First-principles data

Compound  Space group  Functional  Formation energy from the elements [eV/atom]  experiment
zincochromite (zinc chromite)  -  MS2  -2.15  formation enthalpy = -1539 kJ/mol, or -2.279 eV/atom (third-law analysis of published high-temperature equilibria)
PbVO2(SeO3)F  Pbca  HSE06, corrected for spin-orbit coupling  -1.68  -
PbB4O7  Pmn21  r2SCAN+rVV10  -2.48  formation enthalpy = -2858 kJ/mol (298 K)
Rb4Ge(P2Se6)2  Pca2_1  r2SCAN+D3  -0.67  -
CsCl-type HfCo  -  vdW-DF-cx  -0.40  formation enthalpy = -95 kJ/mol (experimental value quoted from Guo and Kleppa)
CeWO4Cl  Pc  revPBE  -2.45  -
sodium trihydrogen selenite  P2_1/c  vdW-DF3-opt2  -1.11  formation enthalpy = -1316.6 kJ/mol (single crystal, 298.15 K, solution/reaction calorimetry)
GdAl2  Fd-3m  r2SCAN0  -0.58  -
Zn3In2S6  P3m1  hybrid DFT (HSE06)  -0.76  -
α-cadmium sulfate  -  DFT (r2SCAN)  -1.53  formation enthalpy = -933.4 kJ/mol, or -1.612 eV/atom (single crystal, 298 K)
CsCl-type YRh  -  DFT (PBEsol)  -0.80  formation enthalpy = -152 kJ/mol
SnP2S6  R3  BEEF-vdW  -0.29  -